Computed values

NbVO5 (space group Pnma) was studied in DFT (r2SCAN), where its modulus of rigidity (G) equals 43 GPa and its Young's modulus equals 115 GPa.
PtGeS (space group Pca21) was studied in DFT (r2SCAN), where its shallow-acceptor binding energy (hydrogenic effective-mass model) equals 14.9 meV, its aB* of a hydrogen-like acceptor equals 22.9 Å, its donor level depth EC − ED (hydrogenic model) equals 8.1 meV, its effective Bohr radius of a hydrogenic donor equals 43.2 Å and its effective static dielectric constant seen by a point charge equals 20.7.
LaVN3 (lanthanum vanadium nitride) (space group P1, No. 1) was studied in DFT (r2SCAN), where its magnetic moment equals 0.00 μB/atom.
NdRh3B2 (neodymium rhodium boride) (space group P6/mmm, No. 191) was studied in r²SCAN+rVV10, where its ρ_calc equals 9.86 g/cm^3, its energy above the convex hull of competing phases equals 4 meV atom⁻¹ and its density of states at the Fermi energy equals 0.48 per eV per atom.
BaSr15Sc32O64 (space group Fmm2) was studied in hybrid DFT (HSE06), where its calculated band gap with SOC equals 4.45 eV.
Ga9As8N (space group P1, No. 1) was studied in DFT (r2SCAN), where its ρ_calc equals 5.41 g/cm^3, its energy above the convex hull of competing phases equals 85 meV atom⁻¹ and its atomization energy per atom equals 3.35 eV atom⁻¹.
Within hybrid DFT (HSE06), Al2CaSe2S2 (space group Fddd, No. 70) is found to have a volume of 23.5 A^3/atom.
the Nb-Be compound NbBe4 (space group I4/mmm, No. 139) was studied in DFT (r2SCAN), where its ΔEf equals -0.22 eV atom⁻¹.
Ba2SnTe3 (barium tin telluride) (space group Pnma, No. 62) was studied in r²SCAN+rVV10, where its calculated band gap equals 0.79 eV.
Within DFT (r2SCAN), the (112) surface plane of Ca-Sn compound Ca5Sn2 (space group Cccm, No. 66) is found to have a WF of 3.12 eV.
Within DFT (r2SCAN), MgTiN2 (magnesium titanium nitride) (space group R32, No. 155) is found to have a K0 of 198 GPa.
Within DFT (r2SCAN), D022-Ga3Ti(101) surface is found to have a surface energy per unit area of 1.39 J/m2.
Mg4ZnSe5 (magnesium zinc selenide) (space group R3m, No. 160) was studied in r²SCAN+rVV10, where its degree of flatness of the equilibrium particle shape equals 1, its mean specific surface energy of the Wulff polyhedron equals 0.607 J/m2 and its sphericity of the equilibrium crystal shape equals 0.90.
Nb2W3Mo2 (space group R-3m) was studied in DFT (r2SCAN), where its elongation of the Wulff shape equals 1, its degree of flatness of the equilibrium particle shape equals 1, its mean specific surface energy of the Wulff polyhedron equals 3.22 J/m2, its formation energy ΔEf for a 5 nm crystallite equals 0.316 eV atom⁻¹ and its sphericity of the equilibrium crystal shape equals 0.96.
Within DFT (r2SCAN), the (01-15) surface of Co3Os4 (space group R-3m) is found to have a WF of 4.67 eV.
Within DFT (r2SCAN), Sc5Ge2Sb2 (space group Cmce) is found to have an elongation of the Wulff shape of 1.02, a degree of flatness of the equilibrium particle shape of 1.406, a fraction of the Wulff shape covered by the predominant {hkl} family of 35 %, a mean specific surface energy of the Wulff polyhedron of 1.01 J/m2, a formation energy ΔEf for a 5 nm crystallite of -0.847 eV atom⁻¹ and a sphericity of the equilibrium crystal shape of 0.91.
Within DFT (r2SCAN), SmGaTe2 (samarium gallium telluride) (space group R-3m, No. 166) is found to have a modulus of rigidity (G) of 24 GPa and a Young's modulus of 57 GPa.
Within hybrid DFT (HSE06), cubic BAs (space group F-43m) is found to have a calculated band gap of 1.82 eV. Experimentally, it has a band gap of 1.82 eV (cubic (zinc blende), single crystal, 300 K, UV-visible absorption).
Within DFT (r2SCAN), Ba3Nb4O12 (barium niobium oxide) (space group Im-3m, No. 229) is found to have a modulus of rigidity (G) of 114 GPa and a Young's modulus of 286 GPa.
An isolated Sn solute atom in Hf4N3 (hafnium nitride) (space group R3m, No. 160) was studied in DFT (r2SCAN), where its dissolution energy of tin equals 1.71 eV, its E_sol(Sn) at the solubility limit equals 2.26 eV and its relaxation volume of the Sn solute equals 5.6 Å^3.
Within RPBE, the Ni-Zn-Ga compound NiZnGa4 (space group I4/mcm, No. 140) (remark: on (110)) is found to have an EDL capacitance calculated with the RPBE functional of 16.6 μF/cm² and a PZC (RPBE) of -0.59 V.
Within r²SCAN+D4, Ta2MoTe6 (tantalum molybdenum telluride) (space group C2/m, No. 12) is found to have an area-normalized exfoliation energy of 18.75 meV/Å².
Within DFT (r2SCAN), MnIrO4 (manganese iridium oxide) (space group Cmmm, No. 65) (remark: the crystal is unstable) is found to have a reaction energy for O2 evolution of 2.64 eV per molecule.
Within DFT (r2SCAN), the Nb-Rh-Ga compound Nb2RhGa3 (space group P63/mmc, No. 194) is found to have a ΔEf of -0.53 eV atom⁻¹.
Within DFT (r2SCAN), TiRhGe (titanium rhodium germanide) (space group Ima2, No. 46) is found to have a ρ_calc of 8.28 g/cm^3, an energy above the convex hull of competing phases of -54 meV atom⁻¹, an atomization energy per atom of 5.50 eV atom⁻¹ and a density of states at the Fermi energy of 0.66 per eV per atom.
the Nd-Co-Al compound NdCoAl4 (space group Pmma, No. 51) was studied in DFT (r2SCAN), where its average formation energy E_f for a vacancy set equals 1.32 eV.
Within DFT (r2SCAN), the (111) surface plane of Ca2Au3As (calcium gold arsenide) (space group Fmmm, No. 69) is found to have a surface energy per unit area of 0.60 J/m2.
Calcium-site sodium (Na_Ca) in Ca3GeH2 (space group Cmcm, No. 63) was studied in r²SCAN, against HSE06's band edges, where its EA − EV equals 0.17 eV and its distance of the deepest charge transition level from the closer band edge equals 0.17 eV.
Within r²SCAN+rVV10, Tb3InS (space group Pnma) is found to have a volume of 26.0 A^3/atom.
Within r²SCAN+rVV10, ytterbium tetraboride (YbB4) (space group P4/mbm, No. 127) is found to have a modulus of rigidity (G) of 138 GPa and a Young's modulus of 325 GPa.
The (001) surface plane of Cu-Ag compound Cu4Ag3 (space group I4/mmm, No. 139) was studied in the study of adsorption in HSE06+D4 (starting from r²SCAN's structures), where its E_ads of COOH (HSE06+D4) equals -0.09 eV.
The (001) surface plane of Sc2PtSi (scandium platinum silicide) (space group Amm2, No. 38) was studied in DFT (r2SCAN) (remark: on the first side of (001), with the saddle 0.56 eV below the gas), where its r2SCAN H2S(g) dissociative chemisorption barrier equals 0.00 eV.